Task: estimate the r²SCAN+D3(BJ) result for a sheet of AgCF3O3S (space group No. 148) (1 ML).
Answer: hole mass (harmonic mean over directions) 1.735 m_e

Q: What does MS0 give for a neutral sulfur-on-selenium antisite in S3Sc4Se (space group No. 65) (32-atom cell, μi = μi(pure element)) (remark: doubtful: it includes the strain energy of another functional's geometry)?
A: The formation energy is -0.6 eV.

Q: What does AM05 give for a tellurium substitutional on iodine (3-fold site) in SrI2 (strontium diiodide) (space group No. 61) (site fraction 1/16)?
A: The net spin moment of the cell is 1 μB.

Q: What does DFT-PBEsol give for Ti2InS (space group R3m)?
A: The formation energy is -0.9 eV per atom.

Q: What does r²SCAN+SOC give for the (10-10) surface of IrTa3Zr2 (space group No. 194) (t_film = 9.5 Å)?
A: The density of states within about 0.2 eV of the Fermi level is 1.090 states/eV per atom.

Q: What does DD-RSH-CAM give for Al5Ga2N7 (space group No. 44)?
A: The calculated widest gap near the Fermi level is 5.251 eV and the calculated gap between filled and empty levels is 5.251 eV.

Q: What does DFT-r2SCAN give for the (1 1 0) surface of AlFe5Ti4 (space group No. 123) (t_film = 6.2 Å) (remark: doubtful)?
A: The surface energy is 2.3 J/m².

Q: What does DFT-r2SCAN give for the (11-20) surface of PPtY (space group No. 187) (t_film = 6.1 Å)?
A: The mean distance to the nearest neighbour is 2.541 Å, the distance between the film's outermost nuclei is 4.444 Å and the shortest distance between two atoms is 2.346 Å.

Q: What does DFT-PBEsol give for the (1 0 0) surface of LaNNiSi (space group No. 129) (t_film = 9.5 Å)?
A: The work function is 3.1 eV.

Q: What does DFT-r2SCAN give for BaSnZn (space group No. 36)?
A: The calculated band gap is 0.0 eV.

Task: estimate the DFT-HSE06 result for a phosphorus substitutional on nitrogen in GaN2Ti7 (space group No. 225) (site fraction 1/8) (remark: doubtful: it includes the strain energy of another functional's geometry).
Answer: substitution energy 3.2 eV

Task: estimate the DFT-r2SCAN result for MgTiN2 (space group Pnma).
Answer: formation energy -1.6 eV per atom

Q: What does r²SCAN-L give for Hf3InZr3 (space group No. 176)?
A: The density of states within about 0.4 eV of the Fermi level is 1.007 states/eV per atom.

Task: estimate the DFT-HSE06 result for a neutral titanium-on-aluminum antisite in Al2Mo3Ti3 (space group No. 155) (simulation box of 32 atoms).
Answer: density of states within about 0.4 eV of the Fermi level 0.744 states/eV per atom

Task: estimate the DFT-r2SCAN result for a neutral vacancy on the silver sublattice in AgMg4Pt2 (space group No. 166) (simulation box of 28 atoms).
Answer: density of states within about 0.4 eV of the Fermi level 0.317 states/eV per atom

Experimentally, MnAlGe (P4/nmm) has an ordered moment of 1.4 μB (powder, for Mn, neutron diffraction).
Q: What does r²SCAN+rVV10 give for Cu2Sb-type manganese aluminum germanide (space group No. 129)?
A: The density of states within about 0.4 eV of the Fermi level is 0.345 states/eV per atom, the spin polarisation near the Fermi level is 32.08 % and the largest spin moment on one atom is 2.622 μB.